Computed values

Experiment gives MgO (Fm-3m) a volume of 9.35 Å³/atom (300 K, diffraction). When MgO [Fm-3m] is calculated with DFT (r2SCAN), the mean atomic volume is 9 Å³ per atom.

When Cu4In4Se7S [Imm2] (-2.4% uniaxial strain along [010]) is calculated with DFT (r2SCAN), the computed Eg is 0.0 eV.